According to DFT-PBEsol, YLu2ScO6 (R3) has an elastic constant C12 of 111.1 GPa, an elastic constant C13 of 69.04 GPa, an elastic constant C33 of 178.7 GPa, an elastic constant C44 of 62.69 GPa, a Poisson's ratio (Hill average) of 0.266 and a longitudinal speed of sound in a polycrystal of 5.803 km/s. At the PET-OMat-S (machine-learned potential) level, PdNiIn3 (P3m1) shows a formation energy of -0.30 eV per atom. At the DFT-r2SCAN level, gallium incorporated on the indium sublattice in indium mononitride (InN) (substitution level 1/18) shows a lattice constant a of 3.530 Å, a lattice constant c of 5.699 Å, a mean distance from the doped site to its 4 nearest neighbours of 1.991 Å and a change in volume per atom of -1.666 %. According to PBE+D3(BJ), phosphorus incorporated on the sulfur sublattice (next to 3 W) in NbWS4 (P-6m2) (substitution level 1/16) has a substitution energy of 1.84 eV. At the optB88-vdW level, aluminum incorporated on the germanium sublattice (site 2 of 3) in W4Ge3Si5 (Amm2) (substitution level 1/6) shows a density of states within about 0.4 eV of the Fermi level of 0.209 states/eV per atom. According to MACE-MPA-0+D3(BJ) (machine-learned potential), antimony incorporated on the silicon sublattice (site 1 of 2) in GeSi2N4 (Cc) (substitution level 1/8) has a substitution energy of 4.67 eV. At the DFT-r2SCAN level, the HfTa2Nb2C5 (0 1 0) surface (Imm2) (9.0 Å thick film) (remark: doubtful: the k-mesh, or the interpolation on it, may be too coarse) shows a density of states within about 0.2 eV of the Fermi level of 0.268 states/eV per atom. At the DFT-PBE level, the MgCd2Te3 (11-20) surface (P3m1) (7.0 Å thick film) shows a calculated smallest direct gap of 1.754 eV. According to DFT-r2SCAN, neutral molybdenum on the gallium site in MAX-phase Mo2GaC (32-atom cell, μi = μi(pure element)) has a formation energy of 1.66 eV. At the PBE+D3(BJ) level, In4Se3S (Cm) shows a calculated band gap of 0.42 eV. At the DFT (LDA) level, Ga3AlN4 (P3m1) shows a lattice constant a of 3.140 Å and a lattice constant c of 10.21 Å. According to revPBE, a thin (110)-oriented layer of titanium(III) nitride (TiN) (~9 Å thick, outermost Ti replaced by Ta) has a work function of 4.03 eV. At the DFT (LDA) level, the (0 0 1) facet of sodium hexafluoroarsenate(V) (NaAsF6) (Fm-3m) (4.0 Å thick film) shows an electron affinity of 4.48 eV. According to WC, the (0 0 1) facet of zinc tin trioxide (ZnSnO3) (C2/m) (15.3 Å thick film) (remark: doubtful: it includes the strain energy of another functional's geometry) has a surface energy of 0.96 J/m². At the DFT (LDA) level, the ZrTiSi2 (1 0 0) surface (P21/m) (5.1 Å thick film) shows a work function of 4.09 eV. According to PET-MAD-S 1.6 (machine-learned potential), a neutral copper vacancy in 2H-copper(I) gallium oxide (P63/mmc) (32-atom cell, μi = μi(pure element)) has a formation energy of 1.02 eV. At the rev-vdW-DF2 level, a two-dimensional structure of palladium(II) selenite (PdSeO3) (P21/m) (2-layer slab) shows a mean distance to the nearest neighbour of 1.805 Å, a height between the outermost atoms of 10.22 Å and a mean spacing of the layers of 6.149 Å. According to DFT-PBEsol, the Al2Cu (10-10) surface (P-3m1) (14.7 Å thick film) (remark: doubtful) has a density of states within about 0.2 eV of the Fermi level of 0.371 states/eV per atom. At the PBEsol+D3(BJ) level, germanium incorporated on the arsenic sublattice in Al2AsSb (P-4m2) (substitution level 1/8) shows a calculated widest gap near the Fermi level of 0.636 eV and a calculated gap between filled and empty levels of 0.000 eV. At the DFT-PBEsol level, germanium incorporated on the silicon sublattice (site 2 of 2) in TaTi3Si4 (Pmmm) (substitution level 1/16) shows a density of states within about 0.4 eV of the Fermi level of 0.590 states/eV per atom. According to DFT-PBE, the B2NP (11-20) surface (P3m1) (8.6 Å thick film) has an ionization energy of 4.68 eV. At the DFT-PBE level, the Sn2GeSeTe2 (11-20) surface (P3m1) (8.7 Å thick film) shows an electron affinity of 3.99 eV. According to PBE+D3(BJ), Pt2SSe3 (C2/m) has a density of states within about 0.4 eV of the Fermi level of 0.233 states/eV per atom. According to DFT-PBEsol, the Ru2IrNi2Al5 (1 1 0) surface (P4mm) (4.2 Å thick film) has a surface energy of 2.31 J/m². According to HSE06+D4, Cu substituting for Mg (site 2 of 2) in MgZn3O4 (Cm) (1 in 4) (remark: doubtful) has a calculated widest gap near the Fermi level of 2.637 eV. In experiments on Mg0.25Zn0.75O (alloy, wurtzite, P63mc), the band gap is 3.8 eV (film, 300 K, optical absorption). At the DFT-PBE level, La substituting for Hf in HfB2 (P-3m1) (1 in 18) shows a substitution energy of 4.33 eV. At the DFT (LDA) level, Se substituting for Sb in GaAlSbBi (R3m) (1 in 7) (remark: doubtful) shows a substitution energy of -0.42 eV. According to r2SCAN+D3(BJ), sulfur incorporated on the selenium sublattice (next to 3 Ti) in HfTiSe4 (P-3m1) (substitution level 1/16) (remark: doubtful: the average over energy may be far from the value at the Fermi level itself, and can even change the other way) has a density of states within about 0.4 eV of the Fermi level of 0.153 states/eV per atom. According to DFT-r2SCAN, Sr3MgIrO6 (R-3c) (remark: doubtful: it includes the strain energy of another functional's geometry) has a formation energy of -2.48 eV per atom. At the DFT-PBEsol level, Na2TaNbS6 (R3) (remark: doubtful) shows an electron effective mass of 0.77 electron masses. At the DFT-PBE level, the (100) surface of TaTiSi2 (Cmmm) (10.5 Å film) shows a work function of 4.06 eV. At the DFT-PBEsol level, the GaAl3N4 (11-20) surface (P3m1) (4.7 Å thick film) (remark: doubtful: it includes the strain energy of another functional's geometry) shows a surface energy of 2.34 J/m².